compound  space group  system  method  remark  result  experiment
Mo₂InGaO₈  Imm2  -  HSE06  -  magnetic moment 0.17 μB per atom  -
Zr2CuZn6  P6/mmm  on the lattice of Zr2AgZn6  SCAN  -  calculated band gap 0.00 eV  -
Ti₂S₂SeTe  P3m1  -  r2SCAN+rVV10  -  formation energy -1.32 eV per atom  -
Heusler TiCo₂Al  Fm3̄m  (001) in-plane biaxial strain of +1.2%  r2SCAN  -  density 6.468 g/cm³; mean distance to the nearest neighbour 2.524 Å; shortest distance from Co to its first shell of neighbours 2.524 Å; longest distance from Co to its first shell of neighbours 2.524 Å; strain normal to the (001) plane -0.913 %  -
Au₅InAl₄  P4/mmm  -  r2SCAN  -  density of states within about 0.2 eV of the Fermi level 0.297 states/eV per atom  -
Y₂CuAu  Fm3̄m  -  PBEsol  without LO-TO splitting  highest zone-center phonon 164 cm⁻¹  -
MnPtNi4  P2/m  -  HSE06  -  density of states within about 0.4 eV of the Fermi level 0.303 states/eV per atom; spin polarisation near the Fermi level -29.95 %; largest spin moment on one atom 4.158 μB  -
LiAgHgSiSe₃Te  P1  -  GW (G₀W₀@HSE06)  -  calculated band gap 1.66 eV  -
ScRuNiZn  Pmmm  -  r2SCAN  -  volume 14.0 Å³ per atom  -
InSiS₃  P3̄1m  (0001) in-plane biaxial strain of +0.5%  PET-MAD-S 1.6+D3(BJ) (machine-learned potential)  -  lowest optical phonon at the zone centre (negative if imaginary) 59.17 cm⁻¹  -
Rb₂CaCl₂I₂  I4/mmm  at 3 GPa  B3LYP  -  calculated band gap 5.78 eV  -
PtCoO₂  R3̄m  -  r2SCAN  -  phonon-limited resistivity at 300 K 3.5 μΩ cm  resistivity 1.82 μΩ cm (in the basal plane, 295 K, ion-beam-patterned bars)
TaCo  Pm3̄m  -  HSE06  not the ground state  volume 14.7 Å³ per atom  -
MoPt₂Al  P4/mmm  -  EAM (force field)  -  volume 15.4 Å³ per atom  -
Ti2InC  P63/mmc  +3.6% biaxial strain in the (10-10) plane  PET-OMat-S (machine-learned potential)  -  energy relative to the unstrained cell 30.11 meV/atom; mean in-plane stress, positive in tension 8.345 GPa  -
BaScSiF  P4/nmm  -  HSE06  -  formation energy -1.88 eV per atom  -
LaYMn₂Ru₂P₄  C222  -  MACE-MPA-0 (machine-learned potential)  -  transverse speed of sound in a polycrystal 2.924 km/s; elastic Debye temperature 387.1 K  -
PbSi₇C₂Ge₆  Imm2  uniaxially strained by +1.6% along [001], zero transverse strain  PBEsol  -  calculated band gap 0.00 eV  -
SnGeO₄  Pmn2₁  -  PBEsol  -  volume 10.8 Å³ per atom  -
Ta₂TiW₅  Pmm2  -  r2SCAN  -  electron-phonon coupling constant λ 0.890; electrons' mean free path at 300 K 2.253 nm  -
NaLaLiInCl₆  R3  -  PBEsol  -  mean electronic relative permittivity 3.304; long-wavelength refractive index (mean over directions) 1.818; birefringence (extraordinary less ordinary index) -0.054  -
TiCo₂In  Fm3̄m  -  SevenNet-l3i5 (machine-learned potential)  -  volume 14.0 Å³ per atom  -
CdHg₃Te₄  I4̄2m  under +6.75% shear between [001] and [110]  Stillinger-Weber (force field)  without LO-TO splitting  highest zone-center phonon 187 cm⁻¹  -
Lu₂Si₂S₇  C2/m  -  r2SCAN  -  density 4.030 g/cm³; mean distance to the nearest neighbour 2.212 Å; lattice constant a 8.544 Å; lattice constant b 10.67 Å; lattice constant c 5.832 Å; β of the conventional cell 102.3 °  -
VCr3B2  Fmm2  -0.8% uniaxial strain along [001]  r2SCAN  -  lattice constant a 4.307 Å; lattice constant b 7.324 Å; lattice constant c 7.217 Å; density 6.668 g/cm³; mean distance to the nearest neighbour 2.179 Å; shortest distance from B to its first shell of neighbours 2.154 Å  -
Ir₂RhAl₃  Cmmm  (001) in-plane biaxial strain of -1%  PBEsol  without LO-TO splitting  highest zone-center phonon 368 cm⁻¹  -
Cr3Si-type V₃Au  -  -  PBEsol  -  lowest optical phonon at the zone centre (negative if imaginary) 85.70 cm⁻¹  -
Sr₂CaSnSe₄  P2/m  -  PET-MAD-S 1.6 (machine-learned potential)  -  bulk modulus 48 GPa  -
ZnAlInO4  Imma  -  r2SCAN  -  electron effective mass 0.28 electron masses  -
TaIr2Ga  I4/mmm  -  PET-OMat-S (machine-learned potential)  -  elastic constant C44 77.27 GPa; Poisson's ratio (Hill average) 0.364; longitudinal speed of sound in a polycrystal 4.490 km/s; transverse speed of sound in a polycrystal 2.078 km/s; elastic Debye temperature 280.5 K  -
K₂Be₂PAs  P6̄m2  -  N12  -  hole mass (harmonic mean over directions) 0.353 m_e; shear modulus (Hill average) 35.47 GPa; Young's modulus (Hill average) 84.52 GPa; elastic constant C11 137.2 GPa; elastic constant C12 30.05 GPa  -
HfVB₄  Pmma  SL with (m, n) = (2, 2)  LDA  -  formation energy -0.86 eV per atom  -